Compound & Space group & Case & experiment & Theory & Volume [Å³ per atom] \\
\hline
B1 indium nitride & - & - & InN (P63mc): volume 15.39 Å³/atom (diffraction) & PET-OMAD-S (machine-learned potential) & 13 \\
Mg$_{2}$CrSeO$_{8}$ & No. 38 & - & - & PBE+U & 13 \\
Pr$_{3}$MnZn$_{10}$ & No. 47 & - & - & DFT (PBE) & 21 \\
CoPdCuIn & No. 216 & at 4 GPa & - & PET-OMat-S (machine-learned potential) & 15 \\
CoPdNi$_{2}$Si$_{8}$ & No. 8 & - & - & DFT (PBEsol) & 13 \\
Li$_{2}$NbSbO$_{6}$ & No. 146 & R3 order with 46% unlike pairs & - & SevenNet-0 (machine-learned potential) & 12 \\
LaPd$_{5}$ & No. 191 & - & volume 17.97 Å³/atom (diffraction) & r2SCAN meta-GGA & 18 \\
L12 Fe3Pt & Pm-3m & - & volume 12.97 Å³/atom (diffraction) & MACE-MPA-0 (machine-learned potential) & 13 \\
magnesium & No. 229 & - & Mg (P63/mmc): volume 23.79 Å³/atom (diffraction) & DFT (PBEsol) & 22 \\
CsNaPb$_{2}$Br$_{6}$ & No. 123 & at 1 GPa & - & DFT (PBEsol) & 38 \\
lanthanum hexaboride & No. 221 & - & volume 10.26 Å³/atom (diffraction) & DFT (PBEsol) & 10 \\
HfNb$_{5}$N$_{6}$ & No. 187 & - & - & PET-MAD-S 1.6 (machine-learned potential) & 11 \\
HfNbCN & P4/mmm & +0.5% biaxial strain in the (001) plane & - & DFT (PBEsol) & 11 \\
PdNiAl$_{4}$ & No. 123 & - & - & DFT (PBE) & 17 \\
SrCuOS & No. 6 & -1% uniaxial strain along [100] & - & MACE-MPA-0 (machine-learned potential) & 18 \\
ordered Sn$_{0.5}$Ge$_{0.5}$O & No. 36 & - & - & rev-vdW-DF2 & 16 \\
In3GaP4 & I422 & - & - & DFT (PBEsol) & 19 \\
Mg$_{3}$Ni$_{3}$As$_{4}$ & No. 215 & - & - & AM05 & 18 \\
Sr$_{2}$OCl$_{2}$ & No. 65 & - & - & WC & 23 \\
SnSb2P2I2 & R3m & - & - & PET-MAD-S 1.6 (machine-learned potential) & 29 \\
β-InGaO$_{3}$ & - & - & InGaO3 (P63/mmc): volume 11.42 Å³/atom (diffraction) & DFT (PBE) & 12 \\
beta-AgMgSb & - & - & AgMgSb (I-4c2): volume 22.27 Å³/atom (diffraction) & r2SCAN+D4 & 22 \\
WZ indium arsenide & - & - & InAs (F-43m): volume 27.79 Å³/atom (diffraction) & GFN1-xTB (tight binding) & 28 \\
TiNbO$_{4}$ & No. 119 & - & - & MACE-MPA-0 (machine-learned potential) & 13 \\